Calculated properties

With LDA, we obtain for In3PSb2 (space group Imm2) a shear modulus (Hill average) of 25.63 GPa, a Young's modulus (Hill average) of 66.32 GPa, a Poisson's ratio (Hill average) of 0.294, a Vickers hardness (empirical estimate) of 3.870 GPa, a longitudinal speed of sound in a polycrystal of 3.928 km/s and a transverse speed of sound in a polycrystal of 2.123 km/s. With PET-OMAD-S (machine-learned potential), we obtain for rock-salt calcium telluride (space group Fm-3m) ((111) in-plane biaxial strain of -2%) a volume of 30.4 Å³ per atom. As measured, unstrained CaTe (Fm-3m) has a volume of 31.93 Å³/atom (diffraction). Calculations on magnesia (+0.8% strain applied along the [001] axis) with PBEsol yield a density of 3.573 g/cm³, a mean distance to the nearest neighbour of 2.101 Å, a shortest distance from O to its first shell of neighbours of 2.101 Å, a longest distance from O to its first shell of neighbours of 2.122 Å and a mean transverse strain of -0.184 %. Measurements on unstrained MgO (Fm-3m) find a density of 3.58 g/cm³ (Irtran 5). Calculations on B2 ScAg (space group Pm-3m) with PBEsol yield a density of states within about 0.2 eV of the Fermi level of 0.837 states/eV per atom, a mean Fermi velocity of 4.460 10⁵ m/s, a Drude plasma energy (mean over directions) of 5.001 eV and a resistivity times mean free path, ρλ (mean over directions) of 10.30 10⁻¹⁶ Ω m². With LDA, we obtain for CsO3Cl (space group R3m) (at the lattice parameters of RbO3Cl) a calculated band gap of 4.94 eV. Calculations on zinc aluminate spinel (space group Fd-3m) (+0.8% strain applied along the [001] axis) with PBEsol+D3 yield an energy relative to the unstrained cell of 0.339 meV/atom and a uniaxial stress, positive in tension of 1.458 GPa. With r2SCAN+D4, we obtain for table salt a volume of 21.4 Å³ per atom. When it is measured, the volume is 22.42 Å³/atom (295 K, diffraction). Calculations on InBPSb (space group R3m) ((0001) in-plane biaxial strain of +1.5%) with PBEsol yield a strain normal to the (0001) plane of -0.585 %. Calculations on Mg2STe (space group P-4m2) with PBE+U yield a volume of 28.2 Å³ per atom. Calculations on iridium with PET-OMAD-S (machine-learned potential) yield a volume of 14.0 Å³ per atom. In the lab, it shows a volume of 14.15 Å³/atom (diffraction). With LDA (VWN)+SOC, we obtain for Al2Ti (space group Immm) a density of states within about 0.2 eV of the Fermi level of 0.977 states/eV per atom and a mean Fermi velocity of 3.188 10⁵ m/s. Calculations on InAlSb2 (space group R3m) with LDA yield an energy of formation of -0.11 eV per atom. Calculations on Hf2ZrNbN4 (space group I-4m2) with PBEsol yield a bulk modulus of 290 GPa. Calculations on TiWGe (space group R3m) with PBEsol yield a calculated band gap of 0.00 eV. With PET-OMAD-S (machine-learned potential), we obtain for TlBiTeSe (space group C2/m) a bulk modulus of 37 GPa. With PBEsol, we obtain for Heusler LuPd2Sn (remark: without LO-TO splitting) a top optical phonon of 138 cm⁻¹. Calculations on 3C-SiC (space group F-43m) with PBE yield a calculated band gap of 1.37 eV. Experiment gives SiC (F-43m) a band gap of 2.2 eV (3C, bulk). With PBEsol, we obtain for anatase TiO2 (space group I41/amd) (at 1.5 GPa) (remark: without LO-TO splitting) a top optical phonon of 627 cm⁻¹. Experimentally, TiO2 (anatase, I41/amd) at ambient pressure has a highest zone-centre phonon of 639 cm⁻¹ (powder, Raman). With r²SCAN, we obtain for tungsten a resistivity at 300 K of 5.1 μΩ cm. Measurements on it find a resistivity of 5.5 μΩ cm (293 K). Calculations on rock-salt lithium chloride with r²SCAN yield a calculated band gap of 7.22 eV. When it is measured, the band gap is 9.4 eV. With PBEsol, we obtain for Mg4Rh3Au (space group Im-3m) a bulk modulus of 122 GPa. With PBEsol, we obtain for C15 SrPd2 a density of states within about 0.2 eV of the Fermi level of 0.487 states/eV per atom, a shear modulus (Hill average) of 38.55 GPa, a Young's modulus (Hill average) of 102.2 GPa, an elastic constant C11 of 136.8 GPa, an elastic constant C12 of 78.21 GPa and an elastic constant C44 of 46.35 GPa. Calculations on TaAl (space group P4/mmm) with PBE yield an energy of formation of -0.23 eV per atom. As measured, TaAl (phase not stated) has a formation enthalpy of -19.2 kcal/mol (298 K). Calculations on Co3NiAl4 (space group Im-3m) with revTPSS yield a density of states within about 0.4 eV of the Fermi level of 0.463 states/eV per atom, a spin polarisation near the Fermi level of 26.79 % and a largest spin moment on one atom of 0.366 μB.